Computed values

the (10-10) wurtzite magnesium sulfide surface (7.0 Å thick film) was studied in HSE06@PBE, where its calculated minimum direct band gap equals 4.387 eV. Measurements on bulk SiO2 (P42/mnm) find an optical gap of 8.75 eV (single crystal, 290 K, optical absorption threshold). Within HSE06@PBE, the (0001) surface plane of quartz (silica) (P3_221) (16.3 Å thick film) is found to have a calculated minimum direct band gap of 5.823 eV. Within DFT (PBEsol), the (1 0 0) ordered ZnSe0.2Te0.8 surface (I-4) (9.5 Å thick film) is found to have a calculated minimum direct band gap of 1.349 eV. When GeO2 (P3121) is measured, the band gap is 6.6 eV (hexagonal, quartz type). hexagonal germania was studied in PBEsol+SOC, where its calculated minimum direct band gap equals 3.413 eV. Within HSE06@PBE, a two-dimensional (2D) nanosheet of BiInSe2Te (R3m) (2-layer stack) is found to have a calculated minimum direct band gap of 1.596 eV. the (1 1 0) zircon-type ZrSiO4 surface (4.6 Å thick film) was studied in DFT-LDA, where its calculated minimum direct band gap equals 4.013 eV. When bulk TlI (Cmcm) is measured, the band gap is 2.79 eV. A two-dimensional (2D) nanosheet of orthorhombic thallium(I) iodide (4-layer stack) was studied in HSE06@PBE, where its calculated minimum direct band gap equals 2.688 eV. Within DFT (PBE), the (0 1 0) TaNbO5 surface (P2_1/m) (9.6 Å thick film) is found to have a calculated minimum direct band gap of 2.035 eV. As measured, In0.5Al0.5N (alloy, wurtzite, P63mc) has an optical gap of 2.56 eV (film, sputtered on sapphire, degenerate n-type 10^20-10^21 cm-3, Burstein-Moss shifted). the (11-20) ordered In0.5Al0.5N surface (P3m1) (6.7 Å thick film) was studied in HSE06 hybrid DFT, where its calculated minimum direct band gap equals 2.130 eV. Within DFT (PBEsol), the (11-20) Zn2PI surface (R3m) (6.0 Å thick film) is found to have a calculated minimum direct band gap of 2.063 eV. Ga2AlPAs2 (Imm2) was studied in HSE06@PBE, where its calculated minimum direct band gap equals 1.835 eV. Measurements on bulk In2O3 (cubic bixbyite, Ia-3) find a band gap of 2.9 eV. Within PBE+D3, the (0001) rhombohedral indium(III) oxide surface (7.4 Å thick film) is found to have a calculated minimum direct band gap of 1.521 eV.